[r²SCAN+rVV10] Cu2ZnO3 (Pmmn, orthorhombic): cell volume per atom = 10 Å3/atom
[r2SCAN] AgCuGa4 (P4/mmm, tetragonal): cell volume per atom = 17 Å3/atom
[r2SCAN] LiLaAu2Zn2 (C2/m): cell volume per atom = 20 Å3/atom
[AM05] PbSbO2I (P21/m, monoclinic): cell volume per atom = 24 Å3/atom
[r2SCAN] Co4GaSe8 (F-43m, cubic): cell volume per atom = 20 Å3/atom
[r2SCAN] monoclinic lithium zirconium oxide (C2/c, monoclinic): cell volume per atom = 10 Å3/atom
[PBEsol] Hf5NbRh4 (P4/mmm, tetragonal): cell volume per atom = 17 Å3/atom
[PBEsol] La2Pd2Pt2AgGa3 (I212121, orthorhombic): cell volume per atom = 19 Å3/atom
[r2SCAN] CaSnZnCdO4 (Pm, monoclinic): cell volume per atom = 16 Å3/atom
[r2SCAN] Ga8Sn (I4/mmm): cell volume per atom = 19 Å3/atom
[PBEsol] CdZn2Se3 (P3m1, trigonal): cell volume per atom = 24 Å3/atom
[SG4] B5N4P (I-4m2, tetragonal): cell volume per atom = 7 Å3/atom
[r2SCAN] LiCaAs (Pnma, orthorhombic): cell volume per atom = 20 Å3/atom
[MACE-MPA-0 (machine-learned potential)] FeNi5 (P2/m, monoclinic): cell volume per atom = 11 Å3/atom
[SevenNet-0 (machine-learned potential)] SrCuGe (I41md, tetragonal): cell volume per atom = 23 Å3/atom
[HSE06] SiO2 (silicon(IV) oxide) (P6322, hexagonal): cell volume per atom = 16 Å3/atom [lab value: SiO2 (P3121): volume = 12.56 Å³/atom (diffraction)]
[r2SCAN] Hf3ZrTi2Ge3 (Amm2, orthorhombic): cell volume per atom = 18 Å3/atom
[PET-OMat-S (machine-learned potential)] CaCdGe (P4/nmm, tetragonal): cell volume per atom = 24 Å3/atom
[rev-vdW-DF2] Al2SnI4Br2 (P1, triclinic): cell volume per atom = 38 Å3/atom
[r2SCAN] Mo4Cr5 (I4/mmm, tetragonal): cell volume per atom = 13 Å3/atom
[PBEsol] Au2Al (I41/amd): cell volume per atom = 17 Å3/atom
[PET-OMat-S (machine-learned potential)] TiCoGe (Pnma, orthorhombic): cell volume per atom = 14 Å3/atom
[PBEsol] Sn2Pb3HgSe6 (C2/m, monoclinic): cell volume per atom = 27 Å3/atom
[r2SCAN] Y2Cu3Al2 (C2/m, monoclinic): cell volume per atom = 18 Å3/atom
[PET-MAD-S 1.6 (machine-learned potential)] ordered In0.8Al0.2As0.4Sb0.6 (Imm2, orthorhombic): cell volume per atom = 31 Å3/atom
[r2SCAN] BaMgAgGe2 (I-4m2, tetragonal): cell volume per atom = 24 Å3/atom
[PBEsol] Y3BiTe2 (C2/m, monoclinic) (remark: doubtful: it relaxed to a cell whose proportions differ from the given one's by over 8%): cell volume per atom = 29 Å3/atom
[PET-OMat-S (machine-learned potential)] CuAuIn (Imma, orthorhombic): cell volume per atom = 20 Å3/atom
[r2SCAN] Pd3Au2Al (Cmmm, orthorhombic): cell volume per atom = 16 Å3/atom
[PBEsol] MoN2 (molybdenum dinitride) (P-6m2, hexagonal): cell volume per atom = 9 Å3/atom
[PBEsol] SrCaSn (F-43m, cubic): cell volume per atom = 38 Å3/atom [lab value: SrCaSn (Pnma): volume = 35.12 Å³/atom (diffraction)]
[r²SCAN+rVV10] LaCu2InO4 (P-3m1): cell volume per atom = 16 Å3/atom